Simulation summary

TlGaTe2 in I4/mcm, (101) surface, 7.9 Å film / LAK / electron affinity 3.7 eV
FeCo, (110) film, about 10 Å thick, with Mn for the outermost Co / GGA-PBEsol / magnetization M 2.4 μB per atom
LiGaC in F-43m / r2SCAN+D3(BJ) / theoretical band gap 1.3 eV
RuNi3 in No. 59 / DFT-LDA / theoretical band gap 0.0 eV
BN in P-6m2 / HSE06@PBE / theoretical direct band gap 5.855 eV [measured: BN (hexagonal (layered), P63/mmc): smallest direct gap 6.42 eV (film, 300 K, photocurrent excitation spectroscopy)]
Sb6STe8 in No. 2 / PBE+D3(BJ) / a 4.224 Å / lattice constant b 10.18 Å / unit-cell parameter c 11.17 Å
Al8C3Ge3 in No. 8 / DFT-LDA / V/N 15 A^3/atom
CaPd2As2(1 0 0) surface in No. 139, 8.6 Å film / r2SCAN+rVV10 / theoretical band gap 0.0 eV [measured: bulk CaPd2As2 (I4/mmm): band gap 0 eV (a metal, no gap)]
Li2Ga2SiGe in No. 115, neutral Ge antisite on the Ga site (GeGa), 24-atom cell, from the pure elements / optB88-vdW (remark: doubtful: it includes the strain energy of another functional's geometry) / E_form 1.0 eV
orthorhombic zinc silicon nitride(1 0 0) surface in No. 33, 13.1 Å film / GGA-PBE / electron affinity 3.4 eV
α-Si3N4 in P31c, C substituting for N (site 4 of 4), 1 in 16 / GGA-PBE / total spin magnetic moment of the cell 0.999 μ_B / maximum site-projected spin moment 0.363 μ_B
Ga3As2Sb in No. 44 / GGA-PBEsol / a 4.113 Å / lattice constant b 12.33 Å / unit-cell parameter c 5.805 Å / theoretical density 5.425 g cm⁻³ / average nearest-neighbor distance 2.480 Å / minimum distance between any two atoms 2.455 Å
Ta6InPb in Pm-3, neutral Pb vacancy, 32-atom cell / AM05 / DOS near E_F (about ±0.4 eV) 1.159 states/eV per atom
Cd5ZnS3Se3 in No. 156, S-site Sb (SbS) (next to 4 Cd), 1 in 9 / PBE+D3(BJ) (remark: doubtful: it includes the strain energy of another functional's geometry) / substitution energy E_sub 2.6 eV
Cd2STe(11-20) surface in No. 160, 6.7 Å film / PBE0@PBE / electron affinity 3.5 eV
BaCdAlSi2 in No. 156, neutral vacant Cd site (VCd), 30-atom cell, from the pure elements / SevenNet-l3i5 (machine-learned potential) / E_form 0.1 eV
Pd8PI in P-4 / GGA-PBE / DOS near E_F (about ±0.4 eV) 0.535 states/eV per atom
Nb in Im-3m, (111) surface, 7.5 Å film / PET-OMat-S (machine-learned potential) / specific surface energy 2.2 J/m^2 [measured: Nb (Im-3m): mean surface energy 2.1 J/m² (high temperature, near melting point)]
InScO3(11-20) surface in No. 161, 10.9 Å film / DFT-LDA / ionization potential (IP) 6.8 eV
IrPtSi2 in P21/m / PW91 (remark: doubtful: it includes the strain energy of another functional's geometry) / ΔH_f -0.7 eV atom⁻¹
PdPtSTe in R3m / r²SCAN (remark: doubtful: it includes the strain energy of another functional's geometry) / ΔH_f -0.3 eV atom⁻¹
ScInN2 in No. 160 / HSE06+D3(BJ)-ATM / theoretical band gap 2.3 eV
PtNi3Al4 in No. 123, neutral Al antisite on the Pt site (AlPt), 32-atom cell / r²SCAN / average outward breathing displacement of the defect's nearest neighbours 0.020 Å / maximum host-atom displacement Δr_max 0.058 Å
CuPtAl6 in No. 123 / r²SCAN / DOS near E_F (about ±0.4 eV) 0.348 states/eV per atom
cubic pyrochlore silver metaantimonate, Sb-site Ge (GeSb), 1 in 8 / GGA-PBEsol / theoretical largest energy gap near the Fermi level 0.296 eV / theoretical E_gap (HOMO-LUMO) 0.000 eV [measured: undoped AgSbO3 (Fd-3m): band gap 2.3 eV (powder, spectroscopic ellipsometry)]
fluorite-type AuGa2(1 1 0) surface, 6.6 Å film / PBE+D3 / E_vac − E_F 4.4 eV
SrPd3O4 in Pm-3n, neutral Sr-on-Pd antisite, 32-atom cell / GGA-PBEsol / DOS near E_F (about ±0.4 eV) 0.192 states/eV per atom
TiW7 in Cmmm, (010) surface, 6.7 Å film / r²SCAN / DOS near E_F (about ±0.2 eV) 0.969 states/eV per atom
SnGe7C4 in No. 8, C-site Ga (GaC) (site 2 of 4), 12.5% Ga / r²SCAN / DOS near E_F (about ±0.4 eV) 0.099 states/eV per atom
Heusler FeCo2Ge(1 1 0) surface, 4.0 Å film / GGA-PBEsol / DOS spin polarization near E_F -41.70 % / maximum site-projected spin moment 2.848 μ_B
AgO in P21/c / PBE+D3(BJ) (remark: doubtful: the gap is so narrow that the bands may be crossed or inverted) / theoretical band gap 0.1 eV [measured: band gap 1.0 eV (lower end of a quoted experimental range)]
scheelite hafnium germanate, Hf-site Nb (NbHf), 1 in 4 / DFT-LDA / total spin magnetic moment of the cell 1 μ_B / maximum site-projected spin moment 0.498 μ_B